- Ge₄SSe₃ in P2₁, gallium-on-germanium substitution (site 4 of 4), 1 out of 16: HSE06 (remark: doubtful: the k-mesh, or the interpolation on it, may be too coarse) calculated widest gap near the Fermi level 0.935 eV [experimental value: GeS0.25Se0.75 (alloy, Pnma): band gap 1.27 eV (nanostructure, diffuse reflectance)]